## BaMnGe (P4/nmm), at 2 GPa
PBEsol+DMFT results
calculated band gap: 0.00 eV

## CuLiS (P6$_{3}$/mmc)
PET-OMAD-S (machine-learned potential) results
atomic volume: 14.3 Å³/atom

## Br$_{6}$K$_{2}$RbSc (R3)
GGA-PBEsol results
ε$_{s}$: 6.4

## cooperite (PtS), 9 GPa
WC results
calculated smallest direct gap: 0.516 eV
measured: PtS (P42/mmc) at ambient pressure: optical gap 0.8 eV (298 K)

## GeS$_{8}$Si$_{3}$ (P1)
HSE06+D3(BJ) results
atomic volume: 22.2 Å³/atom

## Al$_{3}$As$_{3}$InP (Pmm2), 2 GPa
GW (G0W0 from PBEsol) results
calculated band gap: 1.74 eV

## Ge$_{4}$S$_{6}$SeTe (R3m)
GGA-PBEsol results
atomic volume: 20.5 Å³/atom

## CdCsLiSe$_{2}$ (I-4m2)
r²SCAN results
atomic volume: 28.8 Å³/atom

## Al$_{3}$AsP$_{2}$ (Imm2), under biaxial strain of -0.8% in the (001) plane
DD-r2SCANH results
calculated band gap: 2.29 eV

## Ca2YCu3 (P4/mmm)
revTPSS results
remark: doubtful: it includes the strain energy of another functional's geometry
formation energy per atom: -0.02 eV/atom

## TeZn (P6$_{4}$22), under uniaxial strain of +2.25% in the [0001] direction, other dimensions fixed
HSE results
remark: without LO-TO splitting
top zone-centre optical mode: 181 cm⁻¹
measured: unstrained TeZn (zinc blende, F-43m): highest zone-centre phonon 177 cm⁻¹ (single crystal, 300 K, off-resonance Raman)

## Au3CuAg2 (C2/m), +3% uniaxial strain along [010]
rev-vdW-DF2 results
DOS within ~0.2 eV of E$_{F}$: 0.275 states/eV per atom